Relaxed structures from a DFT study of As on Si's site in Si3N4 (P63/m)

They can include metastable forms and reference structures, such as a clean host or a free molecule. Learned potentials proposed many of the starting structures, and made any amorphous part.

A periodic cell (AsN48Si35, charge -3), relaxed in r2SCAN with forces of up to 0.30 eV/Å left:
84
Lattice="3.8028 -6.5866 5.8122 -7.6055 0 5.8122 -3.8028 -6.5866 -5.8122" pbc="T T T"
N -2.814 -8.638 -2.232
N -6.284 -6.412 -2.16
N -2.39 -4.575 -2.178
N -1.452 -10.687 -0.954
Si -3.443 -9.349 -0.75
N -5.131 -8.579 -0.748
N -8.989 -6.785 -0.727
N -1.425 -6.763 -0.731
Si -6.209 -5.435 -0.735
Si -1.587 -5.056 -0.727
N -4.797 -4.435 -0.748
N -1.382 -1.951 -0.722
N -7.562 -8.779 0.68
N -2.806 -8.71 0.736
Si -5.962 -8.11 0.698
Si -1.322 -7.769 0.73
Si -8.926 -7.729 0.737
N -6.159 -6.378 0.721
N -2.414 -4.588 0.73
Si -4.01 -3.92 0.7
N -3.828 -2.202 0.715
Si -2.252 -1.504 0.715
N 0.033 -8.651 0.75
As 0.026 -12.316 1.064
Si -2.523 -12.018 2.198
Si -5.47 -11.647 2.204
N -1.075 -11.127 2.209
N -3.88 -10.959 2.204
Si -3.592 -9.248 2.157
N -5.176 -8.542 2.183
N -8.782 -6.797 2.19
N -1.454 -6.766 2.195
Si -6.217 -5.435 2.183
Si 1.415 -5.395 2.194
Si -9.17 -5.093 2.184
Si -1.584 -5.056 2.186
N -7.566 -4.38 2.222
N -4.811 -4.41 2.158
N 0.006 -4.358 2.197
Si -7.397 -2.671 2.187
Si 0.212 -2.629 2.17
N -1.404 -1.977 2.152
Si -0.211 -10.529 3.556
N -7.578 -8.753 3.619
N -2.777 -8.782 3.618
N -0.014 -8.8 3.642
Si -6.005 -8.094 3.645
Si 1.575 -8.112 3.61
Si -8.949 -7.719 3.639
Si -1.384 -7.749 3.612
N -6.148 -6.361 3.648
N 1.377 -6.398 3.62
N -2.455 -4.614 3.629
Si -4.021 -3.899 3.61
N -6.58 -2.163 3.642
N -3.802 -2.193 3.603
Si -2.195 -1.534 3.641
Si -5.176 -1.147 3.638
N -6.301 -11.215 3.666
Si -7.905 -10.443 3.706
Si -5.375 -11.625 5.084
N -3.771 -10.967 5.063
Si -3.59 -9.25 5.08
N -5.143 -8.521 5.083
N -1.473 -6.81 5.077
Si -6.203 -5.409 5.1
Si 1.343 -5.389 5.065
Si -1.651 -5.083 5.091
N -7.596 -4.37 5.104
N -4.825 -4.361 5.061
N -0.104 -4.423 5.104
Si -7.393 -2.651 5.093
N -6.062 -11.165 6.544
N -2.778 -8.775 6.542
Si -6.057 -8.097 6.544
Si -1.395 -7.738 6.535
N 1.233 -6.386 6.546
N -6.089 -6.316 6.544
N -2.482 -4.654 6.544
Si -4.027 -3.893 6.531
N -6.551 -2.161 6.533
N -5.146 -8.527 7.998
N -1.445 -6.789 7.995
N -4.816 -4.352 7.972

A periodic cell (AsN48Si35, charge -3), relaxed in r2SCAN with forces of up to 0.17 eV/Å left:
84
Lattice="3.8028 -6.5866 5.8122 -7.6055 0 5.8122 -3.8028 -6.5866 -5.8122" pbc="T T T"
As -3.721 -5.726 -4.616
N -2.8 -8.681 -2.207
N -6.294 -6.401 -2.172
N -2.378 -4.53 -2.15
N -1.272 -10.868 -0.893
Si -3.545 -9.276 -0.74
N -5.165 -8.546 -0.75
N -8.985 -6.793 -0.73
N -1.432 -6.76 -0.738
Si -6.212 -5.432 -0.738
Si -1.582 -5.045 -0.723
N -4.799 -4.438 -0.735
N -1.378 -1.933 -0.728
N -7.565 -8.791 0.678
N -2.819 -8.708 0.721
Si -5.986 -8.096 0.711
Si -1.331 -7.763 0.723
Si -8.92 -7.736 0.736
N -6.174 -6.373 0.72
N -2.414 -4.584 0.735
Si -4.012 -3.92 0.709
N -3.821 -2.202 0.715
Si -2.246 -1.487 0.707
N 0.021 -8.646 0.759
Si -2.518 -12.008 2.179
Si -5.448 -11.649 2.185
N -1.065 -11.127 2.236
N -3.868 -10.95 2.183
Si -3.596 -9.241 2.156
N -5.179 -8.534 2.18
N -8.756 -6.818 2.194
N -1.473 -6.765 2.189
Si -6.242 -5.431 2.186
Si 1.409 -5.403 2.185
Si -9.225 -5.114 2.186
Si -1.587 -5.056 2.183
N -7.593 -4.386 2.222
N -4.821 -4.415 2.162
N 0.003 -4.36 2.188
Si -7.408 -2.68 2.184
Si 0.215 -2.638 2.175
N -1.39 -1.949 2.154
N -6.261 -11.22 3.638
Si -0.207 -10.521 3.583
N -7.577 -8.782 3.631
N -2.78 -8.774 3.615
N -0.022 -8.796 3.649
Si -6.011 -8.1 3.65
Si 1.567 -8.11 3.603
Si -8.938 -7.738 3.645
Si -1.385 -7.741 3.608
N -6.16 -6.366 3.647
N 1.324 -6.403 3.604
N -2.447 -4.599 3.627
Si -4.024 -3.902 3.609
N -6.584 -2.166 3.638
N -3.809 -2.195 3.596
Si -2.218 -1.516 3.624
Si -5.185 -1.148 3.631
Si -7.87 -10.488 3.705
Si 1.343 -5.387 5.048
Si -5.369 -11.631 5.07
N -3.769 -10.964 5.054
Si -3.591 -9.249 5.078
N -5.144 -8.52 5.085
N -1.465 -6.799 5.073
Si -6.204 -5.41 5.096
Si -1.63 -5.071 5.08
N -7.591 -4.365 5.112
N -4.82 -4.369 5.061
N -0.08 -4.382 5.081
Si -7.396 -2.645 5.093
N -6.062 -11.149 6.515
N -2.777 -8.778 6.54
Si -6.065 -8.099 6.543
Si -1.391 -7.739 6.529
N 1.214 -6.376 6.529
N -6.097 -6.319 6.536
N -2.463 -4.644 6.532
Si -4.021 -3.906 6.531
N -6.553 -2.156 6.54
N -5.149 -8.517 7.994
N -1.439 -6.791 7.986
N -4.812 -4.37 7.971

A periodic cell (AsN96Si71, charge -3), relaxed in r2SCAN with forces of up to 0.12 eV/Å left:
168
Lattice="0 13.1731 0 11.4083 6.5866 0 -3.8028 6.5866 -11.6244" pbc="T T T"
N -2.254 8.608 -10.918
N 1.024 10.972 -10.892
N 3.789 10.965 -10.899
Si -2.264 11.644 -10.893
Si 5.361 11.687 -10.904
Si 2.41 12.008 -10.899
N -2.296 13.433 -10.899
N 5.024 13.383 -10.902
N 1.33 15.105 -10.895
Si -0.223 15.85 -10.899
N 0.034 17.548 -10.921
N -2.752 17.595 -10.892
N 4.783 17.628 -10.9
N 7.627 17.686 -10.872
Si 1.618 18.241 -10.91
Si -1.318 18.609 -10.889
Si 6.273 18.564 -10.899
N 1.436 19.967 -10.906
N 5.19 21.753 -10.896
Si 3.597 22.424 -10.895
As 7.695 14.02 -10.433
N 6.221 11.225 -9.454
Si -2.415 14.339 -9.452
Si 4.015 17.098 -9.465
Si -1.625 8.051 -9.435
N 0.01 8.769 -9.395
Si 0.195 10.477 -9.44
N -1.347 11.236 -9.439
N 2.361 12.957 -9.441
Si 5.099 14.338 -9.442
Si 2.178 14.682 -9.447
N 6.551 15.216 -9.388
N -1.027 15.384 -9.432
N 3.744 15.39 -9.433
N 2.423 17.794 -9.441
N -1.151 19.514 -9.422
N 6.141 19.573 -9.433
Si 1.367 20.905 -9.437
Si 6.019 21.28 -9.445
N 2.795 21.911 -9.445
N 7.608 21.98 -9.44
Si 7.82 23.7 -9.447
Si -1.334 5.43 -7.985
Si 3.59 9.25 -7.996
N 1.021 10.987 -7.984
N 3.791 10.963 -7.997
N 8.632 11.032 -7.994
Si -2.223 11.645 -8.014
Si 5.373 11.658 -7.998
Si 2.412 12.01 -7.991
N -2.412 13.384 -7.995
N 5.107 13.357 -7.976
N 1.363 15.121 -7.985
Si -0.207 15.845 -7.985
Si 7.397 15.825 -8.037
N 0.025 17.545 -7.952
N 4.819 17.575 -7.996
N 7.593 17.555 -7.969
Si 1.604 18.239 -7.986
Si 6.223 18.602 -8.012
N 1.443 19.961 -7.971
N 5.186 21.752 -7.988
N -2.382 8.626 -7.948
N -1.39 6.39 -6.533
Si 1.389 7.741 -6.529
Si -1.581 8.123 -6.532
N 0.017 8.786 -6.506
N 2.793 8.758 -6.535
Si 0.203 10.505 -6.537
Si 7.82 10.516 -6.547
N -1.374 11.223 -6.538
N 6.228 11.214 -6.549
N 2.381 12.962 -6.537
Si 5.187 14.326 -6.546
Si 2.215 14.689 -6.539
N -1.022 15.347 -6.546
N 6.593 15.336 -6.536
N 3.804 15.367 -6.538
Si 4.02 17.081 -6.544
N 2.439 17.789 -6.531
N 6.188 19.557 -6.542
Si 8.984 20.914 -6.54
Si 6.018 21.282 -6.543
N 7.607 21.969 -6.541
N 0.003 4.393 -5.097
Si 1.595 5.064 -5.078
Si -1.373 5.44 -5.081
N 1.419 6.792 -5.076
N 5.182 8.562 -5.088
Si 3.596 9.264 -5.088
N 1.015 11.005 -5.082
N 3.801 10.98 -5.097
N 8.621 11.017 -5.093
Si 5.392 11.66 -5.092
Si 2.417 12.021 -5.083
N 5.208 13.38 -5.085
N 1.382 15.149 -5.096
N 8.989 15.149 -5.074
Si -0.209 15.845 -5.09
Si 7.399 15.842 -5.095
N 4.825 17.577 -5.088
N 7.604 17.564 -5.081
Si 9.194 18.253 -5.089
Si 6.223 18.605 -5.092
N 8.999 19.972 -5.085
N -0.999 15.348 -3.667
N 2.434 4.626 -3.629
N 6.183 6.382 -3.64
Si 1.379 7.744 -3.624
Si 6.018 8.109 -3.631
N 0.002 8.792 -3.625
N 2.776 8.776 -3.641
N 7.605 8.793 -3.635
Si 0.206 10.508 -3.629
Si 7.817 10.512 -3.635
N 6.22 11.196 -3.647
N 2.394 12.972 -3.637
N 10.003 12.977 -3.634
Si 5.182 14.33 -3.633
Si 2.192 14.702 -3.626
Si 9.819 14.695 -3.625
N 6.59 15.344 -3.637
N 3.798 15.365 -3.644
Si 4.01 17.082 -3.632
N 10.031 17.798 -3.633
Si 9.007 20.933 -3.618
N 0.003 4.409 -2.221
Si 1.584 5.067 -2.161
Si 6.219 5.427 -2.186
N 1.42 6.806 -2.174
N 5.152 8.543 -2.192
Si 3.587 9.276 -2.19
N 1.013 11.015 -2.178
N 3.807 10.986 -2.202
N 8.593 11.053 -2.202
Si 5.407 11.651 -2.179
Si 2.426 12.026 -2.179
Si 10.032 12.021 -2.168
N 5.227 13.376 -2.187
N 1.365 15.144 -2.183
N 8.99 15.163 -2.179
Si 7.399 15.841 -2.183
N 4.828 17.576 -2.191
N 7.595 17.553 -2.179
Si 9.179 18.25 -2.182
N 8.932 19.941 -2.202
Si -0.26 2.683 -2.119
N 10.153 8.885 -0.9
Si 8.96 7.793 -0.754
N 3.842 15.376 -0.766
Si 4.009 3.921 -0.727
N 2.454 4.65 -0.731
N 6.147 6.364 -0.733
Si 1.389 7.757 -0.717
Si 5.971 8.089 -0.726
N 0.003 8.806 -0.723
N 2.776 8.801 -0.742
N 7.521 8.776 -0.727
Si 0.209 10.525 -0.714
Si 7.856 10.467 -0.731
N 6.242 11.196 -0.738
N 2.435 12.967 -0.733
N 9.958 12.985 -0.735
Si 5.201 14.328 -0.732
Si 2.237 14.719 -0.741
Si 9.823 14.691 -0.723
N 6.612 15.332 -0.729
N 10.025 17.815 -0.722

A periodic cell (AsN48Si35, charge -2, atomic moments summing to 0.6 μB), relaxed in r2SCAN with forces of up to 0.33 eV/Å left:
84
Lattice="3.8028 -6.5866 5.8122 -7.6055 0 5.8122 -3.8028 -6.5866 -5.8122" pbc="T T T"
N -2.804 -8.72 -2.19
N -6.284 -6.397 -2.163
N -2.384 -4.577 -2.193
N -1.158 -11.005 -0.827
Si -3.581 -9.259 -0.726
N -5.181 -8.543 -0.737
N -8.998 -6.782 -0.726
N -1.459 -6.768 -0.731
Si -6.201 -5.428 -0.731
Si -1.588 -5.059 -0.731
N -4.786 -4.436 -0.75
N -1.383 -1.936 -0.733
N -7.591 -8.773 0.704
N -2.82 -8.726 0.723
N 0.019 -8.643 0.748
Si -6.004 -8.096 0.724
Si -1.338 -7.771 0.727
Si -8.956 -7.728 0.738
N -6.176 -6.37 0.728
N -2.409 -4.578 0.722
Si -4.002 -3.911 0.699
N -3.821 -2.194 0.713
Si -2.242 -1.502 0.712
As -0.018 -12.24 0.98
Si -2.52 -12.013 2.194
Si -5.443 -11.637 2.193
N -1.053 -11.139 2.209
N -3.859 -10.951 2.189
Si -3.599 -9.239 2.164
N -5.189 -8.541 2.184
N -8.895 -6.797 2.203
N -1.487 -6.769 2.185
Si -6.188 -5.429 2.188
Si 1.405 -5.411 2.175
Si -9.108 -5.063 2.202
Si -1.59 -5.06 2.179
N -7.537 -4.368 2.213
N -4.792 -4.411 2.16
N 0.001 -4.372 2.177
Si 0.209 -2.655 2.177
Si -7.393 -2.648 2.183
N -1.391 -1.954 2.164
Si -0.203 -10.523 3.56
N -7.602 -8.778 3.637
N -2.779 -8.772 3.621
N -0.022 -8.805 3.636
Si 1.562 -8.111 3.598
Si -1.384 -7.738 3.607
N -6.166 -6.368 3.642
N 1.306 -6.406 3.595
N -2.436 -4.588 3.628
Si -4.011 -3.893 3.616
N -6.585 -2.151 3.642
N -3.812 -2.185 3.603
Si -2.223 -1.514 3.629
Si -5.185 -1.138 3.635
N -6.24 -11.194 3.657
Si -7.86 -10.496 3.711
Si -6.022 -8.107 3.655
Si -8.971 -7.74 3.657
Si 1.327 -5.401 5.037
Si -5.348 -11.624 5.083
N -3.76 -10.959 5.077
Si -3.591 -9.24 5.08
N -5.156 -8.537 5.086
N -1.446 -6.79 5.074
Si -6.201 -5.41 5.095
Si -1.626 -5.062 5.083
N -7.598 -4.372 5.09
N -4.82 -4.363 5.062
N -0.065 -4.376 5.081
Si -7.401 -2.653 5.089
N -2.777 -8.756 6.538
Si -6.07 -8.098 6.538
Si -1.389 -7.727 6.53
N 1.264 -6.375 6.533
N -6.085 -6.32 6.532
N -2.459 -4.623 6.539
Si -4.028 -3.899 6.542
N -6.569 -2.164 6.539
N -6.069 -11.201 6.564
N -5.155 -8.534 7.991
N -1.433 -6.779 7.99
N -4.812 -4.373 7.991
